DFT results

Crystal; Space group; Case; experiment; Method; Remark; Result
TaNb3C2P2; P3m1, #156; -; -; PET-MAD-S 1.6 (machine-learned potential); -; mean atomic volume 14 Å³/atom
AgCu2AuSn2; I4mm; +1.8% shear strain between [110] and [001]; -; r2SCAN; doubtful: two programs disagree under PBEsol; first-shell Ag bond distance (max.) 3.309 Å
In3AlP3As; Amm2, #38; (010) in-plane biaxial strain of -1.2%; -; SCAN+rVV10; -; mean atomic volume 24 Å³/atom
MoRhAl; I4mm; -; -; RPA@r2SCAN; doubtful: it includes the strain energy of another functional's geometry; heat of formation -0.5 eV per atom
Mg4ZnSe5; R3m, #160; +1.5% strain applied along the [1-100] axis; -; PBEsol; -; "energy relative to the unstrained structure 0.860 meV per atom; uniaxial tensile stress (negative in compression) 0.734 GPa"
Ti4MoV3C4; R3m; -; -; SG4; -; N(E) within ~0.4 eV of EF 0.863 states/eV per atom
MgZn3O4; R3m, #160; -; -; r2SCAN; -; "lowest Γ-point phonon frequency excluding acoustic modes (imaginary reported as negative) 67.95 cm^-1; average lattice thermal conductivity at 300 K 33.46 W m⁻¹ K⁻¹; basal-plane (⊥ c) lattice thermal conductivity at T = 300 K 37.94 W m⁻¹ K⁻¹; direction-averaged lattice contribution to the thermal conductivity at 300 K with every element isotopically pure 36.46 W m⁻¹ K⁻¹"
VZn5; P2/m, #10; cell parameters taken from ZrZn5; -; HSE06; -; calculated VBM–CBM gap 0.0 eV
Sr2CN2BrI; Cm, #8; cell parameters taken from Ba2CN2BrI; -; HSE06+BSE; -; "lowest direct exciton binding energy 1.028 eV; BSE refractive index at 589 nm 1.984"
L21 Co2FeIn; -; -; volume 11.67 Å³/atom (diffraction); HSE06; -; mean atomic volume 14 Å³/atom
Zr2InN MAX phase; -; (11-20) in-plane biaxial strain of +2%; -; HSE12; -; "N(E) within ~0.2 eV of EF 0.322 states/eV per atom; energy relative to the unstrained structure 12.72 meV per atom; half-trace of the in-plane stress tensor (compression negative) 5.726 GPa"
La6Al3Ga2Ge; C2, #5; -; -; PBEsol; doubtful: the cell and its end members may not have kept one structure; energy of mixing ΔE_mix (reference states: La2AlGa and La2AlGe, both in space group Amm2) -2.428 meV per atom
Sc8Zr2ZnIn; I4/mmm, #139; -; -; vdW-DF-cx; doubtful: it includes the strain energy of another functional's geometry; heat of formation -0.1 eV per atom
ZrV3; Fm-3m, #225; -; -; r2SCAN; -; mean atomic volume 15 Å³/atom
Ba2CdO3; Immm, #71; -; -; GW (G₀W₀@r2SCAN); -; calculated direct band gap 3.084 eV
ScAuAg; P4/mmm, #123; -; -; HISS; -; mean atomic volume 18 Å³/atom
Hf2AlN; P63/mmc, #194; cell parameters taken from Ti2AlN; -; HSE06; -; N(E) within ~0.2 eV of EF 0.289 states/eV per atom
Mg3ZnSe4; Cm, #8; -; -; MACE-MPA-0 (machine-learned potential); -; mean atomic volume 26 Å³/atom
Cs2SnCl2I2; I4/mmm, #139; (100) in-plane biaxial strain of +1.6%; -; HISS+SOC; -; mean atomic volume 44 Å³/atom
BaZnBO3F; P-6, #174; (11-20) in-plane biaxial strain of +2%; -; PBEsol; -; ε(0) 12
AgMn2InTe4; I-42m; +1.5% biaxial strain in the (001) plane, other dimensions held; -; PBEsol; -; lowest Γ-point phonon frequency excluding acoustic modes (imaginary reported as negative) 39.42 cm^-1
Lu2S; P4/nmm, #129; -; -; MACE-MPA-0 (machine-learned potential); -; lowest Γ-point phonon frequency excluding acoustic modes (imaginary reported as negative) 53.54 cm^-1
monoclinic SiAs; -; -; -; HSE06+D3(BJ); without LO-TO splitting; highest-frequency Γ mode without LO–TO splitting 540 cm^-1
Mg2CdSc6In3; C2/m, #12; (100) in-plane biaxial strain of -1.2%; -; AM05; -; N(E) within ~0.4 eV of EF 0.921 states/eV per atom
BiNbO4; Cmc21, #36; uniaxial ε_[010] = +2.25%, ε⊥ = 0; unstrained BiNbO4 (Pnna): highest zone-centre phonon 894 cm⁻¹ (powder, Raman scattering at room temperature); r2SCAN; without LO-TO splitting; highest-frequency Γ mode without LO–TO splitting 880 cm^-1
In3Ga2P2Sb3; R3m; -; -; GAM; -; heat of formation 0.0 eV per atom
MgHgS2; Pmn21, #31; -; -; LDA; -; ε(0) 20
Cs2PbBr4; C2/m, #12; (010) in-plane biaxial strain of -1%; -; r2SCAN+rVV10; -; mean atomic volume 38 Å³/atom
CaScAu2Ga2; P-3m1, #164; pressurized to 4 GPa; -; PBEsol; -; lowest Γ-point phonon frequency excluding acoustic modes (imaginary reported as negative) 73.02 cm^-1
HfAg5; P4/mmm, #123; (001) in-plane biaxial strain of -1%; -; HSE06; without LO-TO splitting; highest-frequency Γ mode without LO–TO splitting 156 cm^-1
CdI2-type HfTe2; -; pressurized to 1 GPa; -; rVV10; -; mean atomic volume 31 Å³/atom
PbB2ZrO6; R-3, #148; -; -; r2SCAN; -; mean atomic volume 12 Å³/atom